compound; space group; system; expt.; theory; remark; result
Na2ZnPCl; P63/mmc; -; -; DFT-r2SCAN; -; energy of formation -1.16 eV per atom
Mg2PdIn2; P4/mmm; compare: mixture; -; RPBE against the same mixture; -; energy in RPBE above the mixture of its competing phases 7 meV per atom
PbBi2S4; R-3m, No. 166; -; -; DFT-r2SCAN; without LO-TO splitting; top optical phonon 256 cm⁻¹
PbHfF6; Cmme, No. 67; -; -; DFT-r2SCAN; -; energy of formation -3.57 eV per atom
NaAu3S2; R-3m, No. 166; -; -; HSE06 with spin-orbit coupling; -; "excess of the least direct gap over the band gap by HSE06 with spin-orbit coupling 0.00 eV; narrowing of HSE06's band gap by spin-orbit coupling 0.31 eV"
MgTa3H4; P2/m, No. 10; -; -; DFT-r2SCAN; -; energy of formation -0.05 eV per atom
K2Zn6O7; C2/m, No. 12; -; K2Zn6O7 (P42nm): volume 13.20 Å³/atom (diffraction); DFT-r2SCAN; -; volume 14.0 Å³ per atom
Pd3AuTl2Se; I4/mmm, No. 139; -; -; r2SCAN+rVV10; -; "density 12.17 g/cm³; cohesive energy 3.79 eV/atom; states at Fermi level 0.241 per eV per atom"
zinc gallium selenide (ZnGa2Se4); P-42m, No. 111; -; -; r2SCAN+rVV10; -; mean electron mass 0.18 electron masses
ordered Rb0.75Na0.25Ge; P-4m2, No. 115; -; -; DFT-r2SCAN; -; net moment 0.00 μB per atom
RbK2(SeO3)F; Cm, No. 8; wavelength: 1064; -; at 1064 nm, r2SCAN carried to HSE06's gap by Miller's rule; -; "phase-matched effective d at 1064 nm in the best direction 0.21 pm/V; phase-matched d²/n³ at 1064 nm 0.012 pm²/V²; powder's d at 1064 nm 0.24 pm/V; largest d for like polarisations at 1064 nm 0.43 pm/V"
Al2SnS4; I422, No. 97; -; -; DFT-HSE06; -; calculated band gap 2.34 eV
Na2Li4S3; Amm2, No. 38; -; -; r2SCAN+rVV10; -; calculated band gap 3.97 eV
Ca2Ga2I; P6_3/mmc, No. 194; -; -; DFT-r2SCAN; -; "lowest plasma frequency of any direction 0.60 eV; highest plasma frequency of any direction 2.53 eV; root-mean-square Fermi velocity 4.48 10⁵ m/s; resistivity times mean free path 50.2 10⁻¹⁶ Ω m²; resistivity times mean free path, along the best axis 34.4 10⁻¹⁶ Ω m²; resistivity times mean free path, along the worst axis 592.6 10⁻¹⁶ Ω m²"
LaAcGa2O6; Imm2; -; -; DFT-r2SCAN; -; calculated band gap 4.04 eV
BiClF2; Cm, No. 8; -; -; vdW-DF-cx, at 0 K, by one route; -; spontaneous polarisation 76.6 μC/cm²
Ru3Rh3Ge8; I-4; -; -; DFT-r2SCAN; -; "spin polarisation of the current, negative for the minority spin 0.0 %; lowest plasma frequency of any direction 1.63 eV; highest plasma frequency of any direction 2.45 eV; resistivity times mean free path 32.0 10⁻¹⁶ Ω m²; resistivity times mean free path, along the best axis 22.9 10⁻¹⁶ Ω m²; resistivity times mean free path, along the worst axis 40.0 10⁻¹⁶ Ω m²"
K2TlSb; Fm-3m; -; -; HSE06, of the electrons alone, at long wavelengths; -; "birefringence 0.000; refractive index 4.480"
ZnSiAsP; I2_12_12_1, No. 24; -; -; r2SCAN+rVV10; -; calculated band gap 1.35 eV
Nb2CS MAX phase; -; -; -; phonons alone in PBEsol, at 300 K; -; mean free path of electrons at 300 K 4.8 nm
Ba2ScPaO6; Fm-3m, No. 225; -; -; r2SCAN, of the electrons alone, at long wavelengths; -; "birefringence 0.000; refractive index 2.080"
BaTh2Se4S2; Immm, No. 71; -; -; r2SCAN+rVV10, from the optical spectrum; -; plasma energy of the free electrons 4.06 eV
SrPd2Si2; I4/mmm, No. 139; -; -; DFT-r2SCAN; -; "share of sunlight that a flat surface absorbs 36 %; plasmonic quality −ε1/ε2 at 800 nm 1.01; reflectance at 800 nm 70 %; transmittance of daylight through a film 10 nm thick 51 %; contrast of the reflectance between polarisations at 800 nm 12 points"
rubidium cadmium fluoride (RbCdF3); R-3, No. 148; -; "RbCdF3 (Pm-3m): shear modulus 25.7 GPa; RbCdF3 (perovskite (cubic), Pm-3m): bulk modulus 61.4 GPa (298 K, adiabatic, ultrasonic pulse)"; DFT-r2SCAN; -; "bulk modulus 40 GPa; shear modulus 12 GPa; Young's modulus 32 GPa"